crystal & symmetry & method & remark & low-frequency dielectric constant & experimental value \\
\hline
1T-zirconium disulfide & P$\bar{3}$m1 & r2SCAN0 & - & 25.1 & static permittivity = 34.5 (CdI2 type, in the basal plane, 298 K, infrared reflectance) \\
CdI2-type cobalt(II) bromide & - & r2SCAN+D3, with HSE06's ε∞ & D3 may have made this false & 6.2 & - \\
double perovskite barium zinc tungstate & - & BLYP & - & 60.8 & static permittivity = 28.1 (ceramic, at 8 GHz, sintered at 1340 C) \\
β-lithium gallate & - & PBEsol & - & 7.1 & static permittivity = 8.5 (for longitudinal-wave transducer element) \\
h-yttrium indium oxide & - & PBE+D3 & - & 13.6 & static permittivity = 10 (295 K, impedance spectroscopy) \\
xenotime terbium phosphate & - & PBE+D3 & - & 9.0 & static permittivity = 8.5 (ceramic, microwave frequency) \\
beryl (Be$_{3}$Al$_{2}$Si$_{6}$O$_{18}$) & - & HSEsol & - & 5.2 & static permittivity = 6.75 (beryl) \\
Sr2CuO2Cl2 & I4/mmm & r2SCAN+D3, with HSE06's ε∞ & - & 9.3 & static permittivity = 8.3 (quoted experimental value) \\
lithium zinc phosphate & Cc & r2SCAN+D3 & - & 5.6 & - \\
wurtzite beryllium oxide & - & BLYP & - & 7.5 & static permittivity = 6.5 (wurtzite, 293 K, at 1 MHz) \\
SmAlO3 & Pnma & revPBE+D3 & - & 19.2 & static permittivity = 20 (perovskite, ceramic, at microwave frequency) \\
scheelite-type strontium molybdate & - & revPBE+D3 & - & 10.0 & static permittivity = 9.49 (ceramic, microwave frequency) \\
Ca2AlTaO6 & P21/c & B3LYP & - & 23.4 & Ca(Al0.5Ta0.5)O3 (alloy, perovskite, P21/c): static permittivity = 20 (ceramic, microwave frequency) \\
α-alumina & R$\bar{3}$c & PBE & - & 11.0 & static permittivity = 9.8 (α, corundum) \\
stibnite (antimony trisulfide) & - & revPBE+D3 & - & 79.2 & static permittivity = 15 (in the basal plane) \\